Simulation summary

Ni₂Zn₃Ge [Fd-3m] / revTPSS / theoretical E_g 0.0 eV
CaPt₃Cu₂ [P6/mmm] / DFT (r2SCAN) / theoretical E_g 0.0 eV
rhombohedral Bi [R-3m] / r2SCAN+rVV10 / theoretical E_g 0.0 eV [measured: smallest direct gap 0.01 eV (0 K, L-point gap of a semimetal, indirect band overlap)]
Ca₂Mg₂Zn₁₅ [R-3m] / DFT (r2SCAN) / theoretical E_g 0.0 eV
Ag₈Hg₃Sn₄WSe₁₆ [P1] / r2SCAN+rVV10 / theoretical E_g 0.5 eV
Ca7V3N9 [P21/m] / DFT (r2SCAN) / theoretical E_g 0.4 eV
stannite Ag₂CdGeSe₄ / hybrid DFT (HSE06) / theoretical E_g 0.9 eV
KCuHfS₃ [Cmcm] / hybrid DFT (HSE06) / theoretical E_g 1.6 eV [measured: band gap 1.7 eV (powder, diffuse reflectance)]